Simulation summary

[r²SCAN] D019 Ti3In: cell volume per atom = 18.0 Å³/atom
[r²SCANh] CaGa2O4 in P21/c: cell volume per atom = 13.2 Å³/atom; vs experiment: volume = 13.29 Å³/atom (diffraction)